MACE-MPA-0+D3(BJ) (machine-learned potential) predicts that hexagonal lithium phosphide (ε_biax = +0.5% in the (112̄0) plane) has an atomic volume of 14 Å³ per atom. In experiments on unstrained Li3P (P63/mmc), the volume is 14.63 Å³/atom (167 K, diffraction).